{"formula": "2H-zinc sulfide", "case": "temperature: 300", "experiment": "ZnS (wurtzite, P63mc): thermal conductivity = 27 W/(m K) (in the basal plane)", "xc": "r²SCAN", "lattice contribution to the thermal conductivity at 300 K, maximized over direction (Boltzmann equation, r2SCAN functional) [W/m-K]": 37.37, "lattice contribution to the thermal conductivity at 300 K (directional average, single isotope per element, r2SCAN + BTE) [W/m-K]": 40.06, "four-phonon contribution to the total scattering rate of heat-carrying phonons at 300 K (BTE, r2SCAN) [%]": 20.8, "κ-weighted median phonon MFP (r2SCAN, BTE, 300 K) [nm]": 361.2, "lattice thermal conductivity along the a axis at 300 K from the Boltzmann transport equation with r2SCAN [W/m-K]": 36.06, "lattice contribution to the thermal conductivity along b at 300 K (Boltzmann transport, r2SCAN meta-GGA) [W/m-K]": 36.06}
{"formula": "AlC2N", "sg": "R3m", "case": "temperature: 300, grain: 20", "xc": "r²SCAN", "lattice contribution to the thermal conductivity at 300 K, maximized over direction (Boltzmann equation, r2SCAN functional) [W/m-K]": 128.54, "lattice contribution to the thermal conductivity at 300 K (directional average, single isotope per element, r2SCAN + BTE) [W/m-K]": 122.17, "four-phonon contribution to the total scattering rate of heat-carrying phonons at 300 K (BTE, r2SCAN) [%]": 1.7, "κ-weighted median phonon MFP (r2SCAN, BTE, 300 K) [nm]": 79.6, "lattice thermal conductivity along the a axis at 300 K from the Boltzmann transport equation with r2SCAN [W/m-K]": 128.54, "lattice contribution to the thermal conductivity along b at 300 K (Boltzmann transport, r2SCAN meta-GGA) [W/m-K]": 128.54}
{"formula": "zinc-blende GaN", "sg": "F-43m", "case": "temperature: 300, grain: 2", "experiment": "GaN (P63mc): thermal conductivity = 2 W/(cm K) (single crystal, 1e+18 carriers per cm³, in the basal plane, 298 K, n-type, laser flash)", "xc": "r²SCAN", "lattice contribution to the thermal conductivity at 300 K, maximized over direction (Boltzmann equation, r2SCAN functional) [W/m-K]": 223.79, "lattice contribution to the thermal conductivity at 300 K (directional average, single isotope per element, r2SCAN + BTE) [W/m-K]": 322.08, "four-phonon contribution to the total scattering rate of heat-carrying phonons at 300 K (BTE, r2SCAN) [%]": 5.9, "κ-weighted median phonon MFP (r2SCAN, BTE, 300 K) [nm]": 289.2, "lattice thermal conductivity along the a axis at 300 K from the Boltzmann transport equation with r2SCAN [W/m-K]": 223.79, "lattice contribution to the thermal conductivity along b at 300 K (Boltzmann transport, r2SCAN meta-GGA) [W/m-K]": 223.79}
{"formula": "Ag2Ga2TeS3", "sg": "C2, no. 5", "xc": "r²SCAN", "lattice contribution to the thermal conductivity at 300 K, maximized over direction (Boltzmann equation, r2SCAN functional) [W/m-K]": 0.73, "lattice contribution to the thermal conductivity at 300 K (directional average, single isotope per element, r2SCAN + BTE) [W/m-K]": 0.65, "four-phonon contribution to the total scattering rate of heat-carrying phonons at 300 K (BTE, r2SCAN) [%]": 23.8, "κ-weighted median phonon MFP (r2SCAN, BTE, 300 K) [nm]": 6.6, "lattice thermal conductivity along the a axis at 300 K from the Boltzmann transport equation with r2SCAN [W/m-K]": 0.69, "lattice contribution to the thermal conductivity along b at 300 K (Boltzmann transport, r2SCAN meta-GGA) [W/m-K]": 0.57}
{"formula": "HgCd2ZnSe4", "sg": "Pmn21, no. 31", "xc": "r2SCAN+rVV10", "lattice contribution to the thermal conductivity at 300 K, maximized over direction (Boltzmann equation, r2SCAN functional) [W/m-K]": 1.36}
{"formula": "SrOs2O6", "sg": "P-31m, no. 162", "case": "temperature: 300, grain: 50", "xc": "r²SCAN", "remark": "without scattering by spins", "lattice contribution to the thermal conductivity at 300 K, maximized over direction (Boltzmann equation, r2SCAN functional) [W/m-K]": 7.66, "lattice contribution to the thermal conductivity at 300 K (directional average, single isotope per element, r2SCAN + BTE) [W/m-K]": 6.25, "lattice thermal conductivity along the a axis at 300 K from the Boltzmann transport equation with r2SCAN [W/m-K]": 7.66, "lattice contribution to the thermal conductivity along b at 300 K (Boltzmann transport, r2SCAN meta-GGA) [W/m-K]": 7.66, "κL,c(300 K) from DFT (r2SCAN) + phonon BTE [W/m-K]": 3.33}
{"formula": "ZnAlAsSe", "sg": "R3m, no. 160", "case": "temperature: 300", "xc": "r2SCAN+rVV10", "lattice contribution to the thermal conductivity at 300 K, maximized over direction (Boltzmann equation, r2SCAN functional) [W/m-K]": 20.32, "lattice contribution to the thermal conductivity at 300 K (directional average, single isotope per element, r2SCAN + BTE) [W/m-K]": 20.16, "four-phonon contribution to the total scattering rate of heat-carrying phonons at 300 K (BTE, r2SCAN) [%]": 13.5, "κ-weighted median phonon MFP (r2SCAN, BTE, 300 K) [nm]": 91.8, "lattice thermal conductivity along the a axis at 300 K from the Boltzmann transport equation with r2SCAN [W/m-K]": 20.32, "lattice contribution to the thermal conductivity along b at 300 K (Boltzmann transport, r2SCAN meta-GGA) [W/m-K]": 20.32}
{"formula": "rhodium(III) oxide(III)", "xc": "r²SCAN", "lattice contribution to the thermal conductivity at 300 K, maximized over direction (Boltzmann equation, r2SCAN functional) [W/m-K]": 49.86}
{"formula": "Sr2AgCd2V3O12", "sg": "I41/acd, no. 142", "case": "temperature: 300", "xc": "r²SCAN", "lattice contribution to the thermal conductivity at 300 K, maximized over direction (Boltzmann equation, r2SCAN functional) [W/m-K]": 1.23, "lattice contribution to the thermal conductivity at 300 K (directional average, single isotope per element, r2SCAN + BTE) [W/m-K]": 1.14, "four-phonon contribution to the total scattering rate of heat-carrying phonons at 300 K (BTE, r2SCAN) [%]": 20.0, "κ-weighted median phonon MFP (r2SCAN, BTE, 300 K) [nm]": 3.1, "lattice thermal conductivity along the a axis at 300 K from the Boltzmann transport equation with r2SCAN [W/m-K]": 1.09, "lattice contribution to the thermal conductivity along b at 300 K (Boltzmann transport, r2SCAN meta-GGA) [W/m-K]": 1.09}
{"formula": "wurtzite cadmium sulfide", "case": "temperature: 300", "experiment": "thermal conductivity = 14 W/(m K) (greenockite, in the basal plane)", "xc": "r²SCAN", "lattice contribution to the thermal conductivity at 300 K, maximized over direction (Boltzmann equation, r2SCAN functional) [W/m-K]": 14.25, "lattice contribution to the thermal conductivity at 300 K (directional average, single isotope per element, r2SCAN + BTE) [W/m-K]": 13.97, "four-phonon contribution to the total scattering rate of heat-carrying phonons at 300 K (BTE, r2SCAN) [%]": 34.2, "κ-weighted median phonon MFP (r2SCAN, BTE, 300 K) [nm]": 132.6, "lattice thermal conductivity along the a axis at 300 K from the Boltzmann transport equation with r2SCAN [W/m-K]": 12.91, "lattice contribution to the thermal conductivity along b at 300 K (Boltzmann transport, r2SCAN meta-GGA) [W/m-K]": 12.91}
{"formula": "Cs2NaLiHfO4", "sg": "P-1", "case": "temperature: 300", "xc": "r²SCAN", "lattice contribution to the thermal conductivity at 300 K, maximized over direction (Boltzmann equation, r2SCAN functional) [W/m-K]": 0.92, "lattice contribution to the thermal conductivity at 300 K (directional average, single isotope per element, r2SCAN + BTE) [W/m-K]": 0.78, "four-phonon contribution to the total scattering rate of heat-carrying phonons at 300 K (BTE, r2SCAN) [%]": 21.0, "κ-weighted median phonon MFP (r2SCAN, BTE, 300 K) [nm]": 5.4, "lattice thermal conductivity along the a axis at 300 K from the Boltzmann transport equation with r2SCAN [W/m-K]": 0.90, "lattice contribution to the thermal conductivity along b at 300 K (Boltzmann transport, r2SCAN meta-GGA) [W/m-K]": 0.74}
{"formula": "aluminum arsenate (AlAsO4)", "sg": "Cmmm, no. 65", "case": "temperature: 300", "xc": "r²SCAN", "lattice contribution to the thermal conductivity at 300 K, maximized over direction (Boltzmann equation, r2SCAN functional) [W/m-K]": 66.91, "lattice contribution to the thermal conductivity at 300 K (directional average, single isotope per element, r2SCAN + BTE) [W/m-K]": 48.29, "four-phonon contribution to the total scattering rate of heat-carrying phonons at 300 K (BTE, r2SCAN) [%]": 3.5, "κ-weighted median phonon MFP (r2SCAN, BTE, 300 K) [nm]": 66.1, "lattice thermal conductivity along the a axis at 300 K from the Boltzmann transport equation with r2SCAN [W/m-K]": 51.49, "lattice contribution to the thermal conductivity along b at 300 K (Boltzmann transport, r2SCAN meta-GGA) [W/m-K]": 26.18}
{"formula": "Zn2MnS3", "sg": "Imm2, no. 44", "case": "temperature: 300", "xc": "r²SCAN", "remark": "without scattering by spins", "lattice contribution to the thermal conductivity at 300 K, maximized over direction (Boltzmann equation, r2SCAN functional) [W/m-K]": 25.12, "lattice contribution to the thermal conductivity at 300 K (directional average, single isotope per element, r2SCAN + BTE) [W/m-K]": 25.90, "lattice thermal conductivity along the a axis at 300 K from the Boltzmann transport equation with r2SCAN [W/m-K]": 25.05, "lattice contribution to the thermal conductivity along b at 300 K (Boltzmann transport, r2SCAN meta-GGA) [W/m-K]": 23.09, "κL,c(300 K) from DFT (r2SCAN) + phonon BTE [W/m-K]": 25.12}
{"formula": "NaBiTeSe", "sg": "R3m", "case": "temperature: 300", "xc": "r2SCAN+rVV10", "lattice contribution to the thermal conductivity at 300 K, maximized over direction (Boltzmann equation, r2SCAN functional) [W/m-K]": 1.53, "lattice contribution to the thermal conductivity at 300 K (directional average, single isotope per element, r2SCAN + BTE) [W/m-K]": 1.30, "four-phonon contribution to the total scattering rate of heat-carrying phonons at 300 K (BTE, r2SCAN) [%]": 11.0, "κ-weighted median phonon MFP (r2SCAN, BTE, 300 K) [nm]": 10.0, "lattice thermal conductivity along the a axis at 300 K from the Boltzmann transport equation with r2SCAN [W/m-K]": 1.53, "lattice contribution to the thermal conductivity along b at 300 K (Boltzmann transport, r2SCAN meta-GGA) [W/m-K]": 1.53}
{"formula": "TlCuHfTe3", "sg": "P21/m, no. 11", "case": "temperature: 300", "xc": "r2SCAN+rVV10", "lattice contribution to the thermal conductivity at 300 K, maximized over direction (Boltzmann equation, r2SCAN functional) [W/m-K]": 0.86, "lattice contribution to the thermal conductivity at 300 K (directional average, single isotope per element, r2SCAN + BTE) [W/m-K]": 0.53, "four-phonon contribution to the total scattering rate of heat-carrying phonons at 300 K (BTE, r2SCAN) [%]": 28.1, "κ-weighted median phonon MFP (r2SCAN, BTE, 300 K) [nm]": 4.9, "lattice thermal conductivity along the a axis at 300 K from the Boltzmann transport equation with r2SCAN [W/m-K]": 0.27, "lattice contribution to the thermal conductivity along b at 300 K (Boltzmann transport, r2SCAN meta-GGA) [W/m-K]": 0.86}
{"formula": "alpha-copper gallium oxide", "case": "temperature: 300", "xc": "r²SCAN", "lattice contribution to the thermal conductivity at 300 K, maximized over direction (Boltzmann equation, r2SCAN functional) [W/m-K]": 42.15, "lattice contribution to the thermal conductivity at 300 K (directional average, single isotope per element, r2SCAN + BTE) [W/m-K]": 30.03, "four-phonon contribution to the total scattering rate of heat-carrying phonons at 300 K (BTE, r2SCAN) [%]": 15.0, "κ-weighted median phonon MFP (r2SCAN, BTE, 300 K) [nm]": 121.6, "lattice thermal conductivity along the a axis at 300 K from the Boltzmann transport equation with r2SCAN [W/m-K]": 23.17, "lattice contribution to the thermal conductivity along b at 300 K (Boltzmann transport, r2SCAN meta-GGA) [W/m-K]": 23.17}
{"formula": "CdTe2", "sg": "Pa-3, no. 205", "case": "temperature: 300", "xc": "r2SCAN+rVV10", "lattice contribution to the thermal conductivity at 300 K, maximized over direction (Boltzmann equation, r2SCAN functional) [W/m-K]": 0.79, "lattice contribution to the thermal conductivity at 300 K (directional average, single isotope per element, r2SCAN + BTE) [W/m-K]": 0.79, "four-phonon contribution to the total scattering rate of heat-carrying phonons at 300 K (BTE, r2SCAN) [%]": 13.0, "κ-weighted median phonon MFP (r2SCAN, BTE, 300 K) [nm]": 16.8, "lattice thermal conductivity along the a axis at 300 K from the Boltzmann transport equation with r2SCAN [W/m-K]": 0.79, "lattice contribution to the thermal conductivity along b at 300 K (Boltzmann transport, r2SCAN meta-GGA) [W/m-K]": 0.79}
{"formula": "CuPt-ordered GaAs0.5P0.5", "xc": "r²SCAN", "lattice contribution to the thermal conductivity at 300 K, maximized over direction (Boltzmann equation, r2SCAN functional) [W/m-K]": 43.44}
{"formula": "Bi2In4S9", "sg": "P21/m", "xc": "r2SCAN+rVV10", "lattice contribution to the thermal conductivity at 300 K, maximized over direction (Boltzmann equation, r2SCAN functional) [W/m-K]": 1.46}
{"formula": "calcite-type gallium borate", "case": "temperature: 300", "xc": "r²SCAN", "lattice contribution to the thermal conductivity at 300 K, maximized over direction (Boltzmann equation, r2SCAN functional) [W/m-K]": 17.47, "lattice contribution to the thermal conductivity at 300 K (directional average, single isotope per element, r2SCAN + BTE) [W/m-K]": 17.43, "four-phonon contribution to the total scattering rate of heat-carrying phonons at 300 K (BTE, r2SCAN) [%]": 3.1, "κ-weighted median phonon MFP (r2SCAN, BTE, 300 K) [nm]": 38.7, "lattice thermal conductivity along the a axis at 300 K from the Boltzmann transport equation with r2SCAN [W/m-K]": 16.91, "lattice contribution to the thermal conductivity along b at 300 K (Boltzmann transport, r2SCAN meta-GGA) [W/m-K]": 16.91}
{"formula": "TlHg3Cd3SnAs3Se12", "sg": "P1, no. 1", "xc": "r2SCAN+rVV10", "lattice contribution to the thermal conductivity at 300 K, maximized over direction (Boltzmann equation, r2SCAN functional) [W/m-K]": 0.27}
{"formula": "chalcopyrite CdSiAs2", "sg": "I-42d", "case": "temperature: 300, grain: 50", "xc": "r²SCAN", "lattice contribution to the thermal conductivity at 300 K, maximized over direction (Boltzmann equation, r2SCAN functional) [W/m-K]": 7.99, "lattice contribution to the thermal conductivity at 300 K (directional average, single isotope per element, r2SCAN + BTE) [W/m-K]": 7.83, "four-phonon contribution to the total scattering rate of heat-carrying phonons at 300 K (BTE, r2SCAN) [%]": 13.3, "κ-weighted median phonon MFP (r2SCAN, BTE, 300 K) [nm]": 243.8, "lattice thermal conductivity along the a axis at 300 K from the Boltzmann transport equation with r2SCAN [W/m-K]": 7.99, "lattice contribution to the thermal conductivity along b at 300 K (Boltzmann transport, r2SCAN meta-GGA) [W/m-K]": 7.99}
{"formula": "Hg2GaTe3I", "sg": "Cm, no. 8", "case": "temperature: 300", "xc": "r2SCAN+rVV10", "lattice contribution to the thermal conductivity at 300 K, maximized over direction (Boltzmann equation, r2SCAN functional) [W/m-K]": 0.73, "lattice contribution to the thermal conductivity at 300 K (directional average, single isotope per element, r2SCAN + BTE) [W/m-K]": 0.63, "four-phonon contribution to the total scattering rate of heat-carrying phonons at 300 K (BTE, r2SCAN) [%]": 22.9, "κ-weighted median phonon MFP (r2SCAN, BTE, 300 K) [nm]": 31.3, "lattice thermal conductivity along the a axis at 300 K from the Boltzmann transport equation with r2SCAN [W/m-K]": 0.70, "lattice contribution to the thermal conductivity along b at 300 K (Boltzmann transport, r2SCAN meta-GGA) [W/m-K]": 0.48}
{"formula": "Hg2CdZnSe4", "sg": "I-42m, no. 121", "case": "temperature: 300", "xc": "r2SCAN+rVV10", "lattice contribution to the thermal conductivity at 300 K, maximized over direction (Boltzmann equation, r2SCAN functional) [W/m-K]": 0.81, "lattice contribution to the thermal conductivity at 300 K (directional average, single isotope per element, r2SCAN + BTE) [W/m-K]": 0.71, "r2SCAN+rVV10 four-phonon scattering fraction for heat-carrying modes at 300 K [%]": 44, "κ-weighted median phonon MFP (r2SCAN, BTE, 300 K) [nm]": 5.7, "lattice thermal conductivity along the a axis at 300 K from the Boltzmann transport equation with r2SCAN [W/m-K]": 0.81, "lattice contribution to the thermal conductivity along b at 300 K (Boltzmann transport, r2SCAN meta-GGA) [W/m-K]": 0.81}
{"formula": "Cs2MgCd2Te4", "sg": "Pnma", "case": "temperature: 300", "xc": "r2SCAN+rVV10", "lattice contribution to the thermal conductivity at 300 K, maximized over direction (Boltzmann equation, r2SCAN functional) [W/m-K]": 0.41, "lattice contribution to the thermal conductivity at 300 K (directional average, single isotope per element, r2SCAN + BTE) [W/m-K]": 0.35, "four-phonon contribution to the total scattering rate of heat-carrying phonons at 300 K (BTE, r2SCAN) [%]": 16.9, "κ-weighted median phonon MFP (r2SCAN, BTE, 300 K) [nm]": 10.4, "lattice thermal conductivity along the a axis at 300 K from the Boltzmann transport equation with r2SCAN [W/m-K]": 0.25, "lattice contribution to the thermal conductivity along b at 300 K (Boltzmann transport, r2SCAN meta-GGA) [W/m-K]": 0.41}
{"formula": "aluminum tantalate (AlTaO4)", "sg": "I41md, no. 109", "case": "temperature: 300", "experiment": "AlTaO4 (C2/m): thermal conductivity = 3.9 W/(m K) (polycrystal, 94.5% dense, 298 K, laser flash with DSC heat capacity)", "xc": "r²SCAN", "lattice contribution to the thermal conductivity at 300 K, maximized over direction (Boltzmann equation, r2SCAN functional) [W/m-K]": 11.02, "lattice contribution to the thermal conductivity at 300 K (directional average, single isotope per element, r2SCAN + BTE) [W/m-K]": 10.88, "four-phonon contribution to the total scattering rate of heat-carrying phonons at 300 K (BTE, r2SCAN) [%]": 4.9, "κ-weighted median phonon MFP (r2SCAN, BTE, 300 K) [nm]": 38.0, "lattice thermal conductivity along the a axis at 300 K from the Boltzmann transport equation with r2SCAN [W/m-K]": 11.02, "lattice contribution to the thermal conductivity along b at 300 K (Boltzmann transport, r2SCAN meta-GGA) [W/m-K]": 11.02}
{"formula": "Rb2ZnAlAs2Br", "sg": "I-4m2", "case": "temperature: 300", "xc": "r²SCAN", "lattice contribution to the thermal conductivity at 300 K, maximized over direction (Boltzmann equation, r2SCAN functional) [W/m-K]": 1.89, "lattice contribution to the thermal conductivity at 300 K (directional average, single isotope per element, r2SCAN + BTE) [W/m-K]": 1.45, "r2SCAN four-phonon scattering fraction for heat-carrying modes at 300 K [%]": 24, "κ-weighted median phonon MFP (r2SCAN, BTE, 300 K) [nm]": 6.1, "lattice thermal conductivity along the a axis at 300 K from the Boltzmann transport equation with r2SCAN [W/m-K]": 1.89, "lattice contribution to the thermal conductivity along b at 300 K (Boltzmann transport, r2SCAN meta-GGA) [W/m-K]": 1.89}
{"formula": "vanadium monoxide (VO)", "sg": "P63/mmc, no. 194", "case": "temperature: 300, grain: 2", "xc": "r²SCAN", "remark": "without scattering by spins", "lattice contribution to the thermal conductivity at 300 K, maximized over direction (Boltzmann equation, r2SCAN functional) [W/m-K]": 62.90, "lattice contribution to the thermal conductivity at 300 K (directional average, single isotope per element, r2SCAN + BTE) [W/m-K]": 61.84, "lattice thermal conductivity along the a axis at 300 K from the Boltzmann transport equation with r2SCAN [W/m-K]": 61.26, "lattice contribution to the thermal conductivity along b at 300 K (Boltzmann transport, r2SCAN meta-GGA) [W/m-K]": 61.26, "κL,c(300 K) from DFT (r2SCAN) + phonon BTE [W/m-K]": 62.90}
{"formula": "Cs2InGaTe4", "sg": "I-42m, no. 121", "xc": "r2SCAN+rVV10", "lattice contribution to the thermal conductivity at 300 K, maximized over direction (Boltzmann equation, r2SCAN functional) [W/m-K]": 2.07}
{"formula": "Sr2YbNb4O8Te", "sg": "P21/m, no. 11", "case": "temperature: 300", "xc": "r²SCAN", "lattice contribution to the thermal conductivity at 300 K, maximized over direction (Boltzmann equation, r2SCAN functional) [W/m-K]": 11.70, "lattice contribution to the thermal conductivity at 300 K (directional average, single isotope per element, r2SCAN + BTE) [W/m-K]": 8.37, "four-phonon contribution to the total scattering rate of heat-carrying phonons at 300 K (BTE, r2SCAN) [%]": 4.8, "κ-weighted median phonon MFP (r2SCAN, BTE, 300 K) [nm]": 18.8, "lattice thermal conductivity along the a axis at 300 K from the Boltzmann transport equation with r2SCAN [W/m-K]": 11.70, "lattice contribution to the thermal conductivity along b at 300 K (Boltzmann transport, r2SCAN meta-GGA) [W/m-K]": 11.36}
{"formula": "zinc-blende magnesium sulfide", "xc": "r²SCAN", "lattice contribution to the thermal conductivity at 300 K, maximized over direction (Boltzmann equation, r2SCAN functional) [W/m-K]": 43.36, "lattice thermal conductivity enhancement on isotopic purification at 300 K (r2SCAN) [%]": 6.2}
{"formula": "aluminum arsenide (AlAs)", "sg": "P63mc, no. 186", "case": "temperature: 300", "experiment": "AlAs (zincblende, F-43m): thermal conductivity = 0.8 W/(cm K)", "xc": "r²SCAN", "lattice contribution to the thermal conductivity at 300 K, maximized over direction (Boltzmann equation, r2SCAN functional) [W/m-K]": 81.78, "lattice contribution to the thermal conductivity at 300 K (directional average, single isotope per element, r2SCAN + BTE) [W/m-K]": 77.22, "four-phonon contribution to the total scattering rate of heat-carrying phonons at 300 K (BTE, r2SCAN) [%]": 16.6, "κ-weighted median phonon MFP (r2SCAN, BTE, 300 K) [nm]": 374.6, "lattice thermal conductivity along the a axis at 300 K from the Boltzmann transport equation with r2SCAN [W/m-K]": 81.78, "lattice contribution to the thermal conductivity along b at 300 K (Boltzmann transport, r2SCAN meta-GGA) [W/m-K]": 81.78}